| compound | symmetry | theory | result | expt. |
|---|---|---|---|---|
| Fe2N | Pbcn | r²SCAN | maximum magnetic moment on an individual atom 2.65 Bohr magnetons; magnetisation μ_0M 0.00 T; magnitude of the spin polarization at the Fermi level 0.0 %; energy advantage of parallel spin alignment over the best alternative arrangement -17 meV per magnetic atom | ordered moment 0.06 μB (for Fe, average moment per Fe), saturation moment per atom 0.033 μB (ζ) |
| Li2MnSn | P4/nmm, #129 | r²SCAN | net magnetization 0.00 μ_B/atom | - |